C4H12Cl2CuN20 (space group P4nc, tetragonal) by r2SCAN+D3(BJ) => volume 10 Å³ per atom; vs experimental value: volume = 10.27 Å³/atom (294 K, diffraction)
CrCo8 (space group I4/mmm) by PET-OMat-S (machine-learned potential) => bulk modulus 157 GPa
kesterite copper zinc tin sulphide, +0.8% (110) biaxial strain by DFT (PBEsol) => energy relative to the unstrained cell 0.962 meV/atom, mean in-plane stress, positive in tension 1.086 GPa
Pb2ZrO2Se2 (space group I4/mmm), +3% uniaxial strain along [110], other dimensions held by HSE06 hybrid DFT => theoretical band gap 1.8 eV
MnAu4In3 (space group I4/mmm, tetragonal) by MACE-MPA-0 (machine-learned potential) => elastic constant C44 5.92 GPa, Poisson's ratio (Hill average) 0.455, longitudinal speed of sound in a polycrystal 2.690 km/s, transverse speed of sound in a polycrystal 0.775 km/s, elastic Debye temperature 97.38 K
SnGeS4, sheet by DFT (PBEsol) => ionization energy 6.5 eV
dilithium disulfide (space group P63/mmc, hexagonal), +1.5% (0001) biaxial strain by HSE06 hybrid DFT => theoretical band gap 2.4 eV
Ga2Se2Te (space group I41md, tetragonal), under biaxial strain of +1% in the (100) plane, other dimensions fixed by DD-PBE0 => theoretical smallest direct gap 2.532 eV
Pd4Ag (space group R-3m, rhombohedral), ε = +2% along [11-20], all other strain components zero by r2SCAN meta-GGA (remark: doubtful: the average over energy may be far from the value at the Fermi level itself, and can even change the other way) => density of states within about 0.2 eV of the Fermi level 1.611 states/eV per atom
Sr2CoGe (space group R3m, rhombohedral) by r2SCAN+rVV10 => density of states within about 0.2 eV of the Fermi level 0.994 states/eV per atom
Co2PtCu4 (space group P1, triclinic) by MACE-MPA-0 (machine-learned potential) => volume 12 Å³ per atom
Fe2Co2Cu5Au3 (space group Cm, monoclinic), -1% (001) biaxial strain by r2SCAN meta-GGA => magnetic moment 0.8 μB per atom
W2Mo5Co (space group Pmmm) by DFT (PBEsol) => bulk modulus 279 GPa
LaAuPb (space group P63mc), +2.25% shear strain between [1-100] and [0001] by MACE-MPA-0 (machine-learned potential) => lowest optical phonon at the zone centre (negative if imaginary) 47.89 cm⁻¹
Sr2ScNbO6 (space group P4/mbm) by HSE06 hybrid DFT => energy relative to the I4/m order 62.97 meV/atom
MnAu5 (space group Cmmm, orthorhombic) by MACE-MPA-0 (machine-learned potential) => volume 18 Å³ per atom